Compound & Space group & Theory & Result & experiment \\
\hline
Sr2ZnTeO6 & C2/m & HSE06 & calculated E$_{g}$^dir 3.46 eV; calculated energy gap including spin-orbit interaction 3.47 eV & band gap 4.14 eV (powder, 298 K, diffuse reflectance) \\
K$_{4}$MnF$_{6}$ (potassium manganese fluoride) & R$\bar{3}$c & r2SCAN+U & calculated energy band gap 3.87 eV & - \\
Si$_{2}$Se & Imma & HSE06 & calculated energy band gap 0.28 eV & - \\
Ga$_{2}$Si$_{2}$O$_{7}$ & P$\bar{1}$ & r2SCAN & D$_{calc}$ 4.22 g/cm^3; energy relative to competing phases 32 meV per atom; E$_{coh}$ per atom 5.74 eV atom⁻¹ & - \\